First-principles data

## tetragonal Ta5Mo2 (I4/mmm)
r2SCAN meta-GGA results
net spin moment: 0.00 μ_B/atom

## InBP2O8 (I-4)
r2SCAN meta-GGA results
formation energy from the elements: -2.29 eV atom⁻¹

## orthorhombic barium zinc oxysulfide (Cmcm)
r2SCAN+rVV10 results
atomic volume: 19.2 Å^3/atom
lab value: volume 19.47 Å³/atom (240 K, diffraction)

## orthorhombic CaRhSn2 (Cmcm)
r2SCAN meta-GGA results
formation energy from the elements: -0.70 eV atom⁻¹

## GdGeSbO6 (P312)
r2SCAN meta-GGA results
atomic volume: 12.4 Å^3/atom

## rhombohedral Sr2Cd3O5 (R3m)
r2SCAN with independent particles and r2SCAN's gap, where absorption reaches 1 per μm results
remark: by direct transitions alone, 0.12 eV above the indirect gap
photon energy at which the absorption coefficient reaches 1 μm⁻¹: 1.16 eV

## LiV2O6H (P2/c)
r2SCAN+rVV10 results
remark: without LO-TO splitting
top zone-centre optical mode: 1370 cm^-1

## rhombohedral Sn4As2Te (R-3m)
vdW-DF-cx results
atomic volume: 26.8 Å^3/atom

## orthorhombic CsPb2Nb3O10 (Pmc2_1)
G0W0 with the Wannier-Mott model (from r2SCAN) results
lowest G₀W₀-BSE excitation energy at Q = 0: 3.54 eV

## Li6HgBi (R-3m)
r2SCAN+rVV10 results
theoretical density: 5.26 g/cm3
formation energy with respect to competing phases: 24 meV/atom
cohesive energy: 2.05 eV atom⁻¹
total DOS at the Fermi energy: 0.27 per eV per atom

## Mo4Ni3Al5B4 (I-4m2)
r2SCAN meta-GGA results
theoretical density: 6.68 g/cm3
formation energy with respect to competing phases: 47 meV/atom
cohesive energy: 5.48 eV atom⁻¹
total DOS at the Fermi energy: 0.35 per eV per atom

## LiYAl2 (F-43m)
r2SCAN meta-GGA results
atomic volume: 18.7 Å^3/atom